1. ordered Mg0.5Zn0.5O (#156), Vac_Zn^{0}, 36-atom supercell, referenced to the pure elements: PET-OMat-S+D3(BJ) (machine-learned potential) defect formation energy 5.82 eV
2. Ga4B2P5Sb (#156): DFT (PBE) density of states within about 0.4 eV of the Fermi level 0.115 states/eV per atom
3. Li2NbBiO6(11-20) surface (#148), thickness t = 10.5 Å: DFT (PBE) mean distance to the nearest neighbour 1.958 Å, distance between the film's outermost nuclei 9.797 Å, shortest distance between two atoms 1.777 Å
4. ordered Mg0.25Zn0.75O (#221), Vac_O^{0} (next to 6 Zn), 32-atom supercell, referenced to the pure elements: SevenNet-0 (machine-learned potential) defect formation energy 4.46 eV
5. MoW5 (Cmmm): DFT-LDA density of states within about 0.2 eV of the Fermi level 0.503 states/eV per atom
6. ScGa2Al3N6 (Cm), neutral N vacancy (site 3 of 6), 36-atom cell: r2SCAN0 theoretical widest gap near the Fermi level 1.659 eV, theoretical gap between filled and empty levels 1.473 eV, net spin moment of the cell 1 μB, largest spin moment on one atom 0.133 μB
7. Ge3Bi3Sb2AsSe12, sheet: HSE06 hybrid DFT (remark: doubtful: it includes the strain energy of another functional's geometry) energy of mixing from GeBiSbSe4 and GeBiAsSe4 as such sheets -6.181 meV/atom
8. tetragonal zircon BiVO4 (I41/amd), (110) surface, 5.2 Å film: PET-MAD-S 1.6 (machine-learned potential) surface energy 0.51 J/m2
9. HfZr4CN4 (Cm), neutral N vacancy (site 4 of 4), 30-atom cell: DFT (PBE) density of states within about 0.4 eV of the Fermi level 0.318 states/eV per atom
10. ScAl3O6 (#8), Vac_Al^{0} (site 2 of 3), periodic cell with 30 atoms: DFT (PBEsol) net spin moment of the cell 3 μB, largest spin moment on one atom 0.505 μB
11. Mo3SeS5, two-dimensional structure: DFT (PBE) energy of formation -0.86 eV/atom
12. TiNbGe4 (F222): PET-OMat-S (machine-learned potential) bulk modulus 125 GPa
13. Sn3SiGe2C2 (#35): optB88-vdW (remark: doubtful: the cell and its end members may not have kept one structure) energy of mixing from Sn3SiGe4 and Sn3SiC4 in the P-43m structure 251.5 meV/atom
14. rock-salt TiN(110) surface, thickness t = 7.5 Å: DFT-LDA theoretical band gap 0.00 eV; vs observed: bulk TiN (rock-salt (B1), Fm-3m): band gap = 0 eV (a metal, no gap)
15. IrO2 (#205): r2SCAN meta-GGA (remark: doubtful) density of states within about 0.4 eV of the Fermi level 0.606 states/eV per atom
16. ThOSe (#129), As_Se, substitution level 1/8: r2SCAN meta-GGA lattice constant a 4.033 Å, lattice constant c 7.121 Å, mean distance from the doped site to its 13 nearest neighbours 3.260 Å, change in volume per atom 0.444 %
17. wurtzite GaN (P63mc), (10-10) surface, 5.6 Å film: HSE06@PBE electron affinity 3.66 eV; vs observed: electron affinity = 4.06 eV ((10-10) face, scanning tunnelling spectroscopy in vacuum)
18. GeSi5(010) surface (#44), 5.8 Å layer with hydrogen surface passivation: DFT (PBE) electron affinity 3.10 eV
19. VO2(R), (100) facet, thickness t = 9.1 Å: PBE+U (remark: doubtful) density of states within about 0.2 eV of the Fermi level 0.621 states/eV per atom
20. BaAlGe (P-6m2), Sn substituting for Al, under +2.25% of biaxial strain in the (0001) plane (on the ordered crystal's own axes), 1 in 8: PET-OMat-S (machine-learned potential) substitution energy -0.11 eV
21. VP, thin (10-10)-oriented layer, thickness of about 8 Å, with substitution of the outermost P by As: DFT (PBEsol) theoretical band gap 0.00 eV
22. HfSnS4 (#164), Bi_Hf, substitution level 1/4: r2SCAN meta-GGA (remark: doubtful: it includes the strain energy of another functional's geometry) substitution energy 5.56 eV
23. wurtzite AlAs(11-20) surface (#186), thickness t = 6.1 Å: HSE06 hybrid DFT theoretical band gap 1.66 eV; vs observed: bulk AlAs (F-43m): band gap = 2.2 eV (0 K)
24. GaSnTe2(110) surface (#123), thickness t = 15.2 Å: DFT-LDA density of states within about 0.2 eV of the Fermi level 0.510 states/eV per atom
25. CaZnO2 (#156), Y_Ca (site 1 of 3), substitution level 1/12: DFT (PBEsol) lattice constant a 3.592 Å, lattice constant c 15.46 Å, mean distance from the doped site to its 4 nearest neighbours 2.134 Å, change in volume per atom 0.132 %
26. TiSnGe4O12 (#5): vdW-DF-C09 volume 13.2 Å³/atom
27. NbW3(010) surface (#65), thickness t = 9.0 Å: WC (remark: doubtful: it includes the strain energy of another functional's geometry) surface energy 3.35 J/m2
28. willemite-II Si3N4 (#220), C_N, substitution level 1/16: r2SCAN+D4 theoretical widest gap near the Fermi level 2.365 eV, theoretical gap between filled and empty levels 1.666 eV; vs observed: undoped Si3N4 (amorphous): band gap = 5.0 eV (298 K)
29. Cu2InGaTe4 (#82), In_i^{0}, periodic cell with 32 atoms: DFT-LDA theoretical widest gap near the Fermi level 0.300 eV, theoretical gap between filled and empty levels 0.000 eV; vs observed: Cu2InGaTe4 (alloy, I-42d): band gap = 1.27 eV (film, optical absorption)
30. cubic Laves phase ScAl2, Zr_Sc, substitution level 1/8: DFT (PBE) density of states within about 0.4 eV of the Fermi level 0.514 states/eV per atom
31. CdZnSSe (#160): Stillinger-Weber (force field) volume 23.8 Å³/atom
32. VSe2 (#164), B_i^{0}, V-rich chemical potentials, 24 atoms per supercell, biaxial ε∥ = +1.5% in (0001): DFT-LDA (remark: doubtful: it includes the strain energy of another functional's geometry) defect formation energy 0.92 eV